First-principles data

Calculations on NaAuO2 (100) (space group C2/m) (6.0 Å film) with LDA yield a calculated smallest direct gap of 1.343 eV.
With PBEsol, we obtain for Hf substituting for Ti in TiNiSi2 (space group Pmmm) (1 in 8) a lattice constant a of 3.527 Å, a lattice constant b of 3.773 Å, a lattice constant c of 3.795 Å, a mean distance from the doped site to its 12 nearest neighbours of 2.689 Å and a change in volume per atom of 1.580 %.
With EAM (force field), we obtain for hcp Ni (10-10) (17.2 Å film) a surface energy of 1.73 J/m². Experiment gives Ni (Fm-3m) a mean surface energy of 2.28 J/m².
Calculations on Rb2SnBr3Cl3 (space group Fmm2) with r²SCAN yield a lattice constant a of 10.42 Å, a lattice constant b of 10.53 Å and a lattice constant c of 10.54 Å.
With PBEsol, we obtain for geikielite (MgTiO3) (space group R-3) a static dielectric constant of 18.8. Measurements on MgTiO3 (R-3) find a static permittivity of 16 (microwave circulator material).
Calculations on ordered Sc0.5Al0.5N (11-20) (space group R-3m) (4.6 Å film) with SCAN (remark: doubtful: it includes the strain energy of another functional's geometry) yield a surface energy of 3.19 J/m².
Calculations on a two-dimensional structure of ordered W0.5Mo0.5O3 (space group Pmc21) (2 layers) with HSE06@PBE (remark: doubtful) yield an ionization potential of 9.88 eV.
Calculations on the (010) surface of BeCd2SSe2 (space group Imm2) (18.4 Å film) with SCAN yield an electron affinity of 4.09 eV.
With PET-MAD-S 1.6 (machine-learned potential), we obtain for ordered TiPtGe0.5Si0.5 (space group R3m) a volume of 17.2 Å³ per atom.
With r2SCAN+rVV10, we obtain for a Re_Mo center (site 1 of 3) in ordered W0.25Mo0.75STe (space group P3m1) (1 in 9) (remark: doubtful: the moment doesn't fit the electron count, so bands are partly filled on this k-mesh) a net spin moment of the cell of 0.647 μB and a largest spin moment on one atom of 0.196 μB.
With MACE-MPA-0 (machine-learned potential), we obtain for Ti5Nb (010) (space group Cm) (8.5 Å film) a surface energy of 1.87 J/m².
With HSE06@PBE, we obtain for alpha-cristobalite GeO2 (001) (7.3 Å film) a calculated band gap of 3.90 eV. When bulk GeO2 (rutile, P42/mnm) is measured, the band gap is 4.68 eV (10 K, optical absorption).
Calculations on Ta5NbN6 (10-10) (space group P-62m) (13.5 Å film) with PBEsol yield a work function of 4.67 eV.
With PBE, we obtain for the (11-20) surface of HfTiC2 (space group R-3m) (9.4 Å film) a density of states within about 0.2 eV of the Fermi level of 0.343 states/eV per atom.
With PET-OMat-S+D3(BJ) (machine-learned potential), we obtain for Mg2CdO3 (110) (space group I4/mmm) (4.4 Å film) a surface energy of 0.92 J/m².
Calculations on a neutral O interstitial in CaSeO4 (space group P6222) (36-atom cell) with HSE06@PBE yield a calculated widest gap near the Fermi level of 4.354 eV and a calculated gap between filled and empty levels of 4.354 eV.
Calculations on B31 NiSi (100) (10.2 Å film) with revPBE yield a density of states within about 0.2 eV of the Fermi level of 0.412 states/eV per atom.
Calculations on the (001) surface of rutile VO2 (space group P42/mnm) (7.1 Å film) with PBE yield a work function of 4.83 eV. In experiments on VO2 (P21/c), the work function is 4.81 eV.
With PBE, we obtain for Ta3WO8 (space group C2/m) a volume of 11.8 Å³ per atom.
With PBEsol, we obtain for a neutral Mo vacancy (site 1 of 2) in TaWMo2N4 (space group P2/m) (32-atom cell, from the pure elements) a formation energy of 0.72 eV.
With PBEsol, we obtain for ordered Sn0.5Si0.5O2 (space group Pc) a volume of 17.3 Å³ per atom.
With LDA, we obtain for a two-dimensional structure of TiTaS2Te2 (space group C2/m) (2 layers) a density of states within about 0.2 eV of the Fermi level of 0.590 states/eV per atom.
Calculations on the (100) surface of Ga4AlSb5 (space group Imm2) (4.3 Å film) with PBEsol+D3 (remark: doubtful: it includes the strain energy of another functional's geometry) yield a surface energy of 0.62 J/m².
Calculations on GaAl2N3 (space group P63mc) with HSE06 yield a calculated widest gap near the Fermi level of 4.359 eV and a calculated gap between filled and empty levels of 4.359 eV. Experiment gives GaAl2N3 (alloy, P63mc) a band gap of 4.87 eV (film, optical transmittance and reflectance).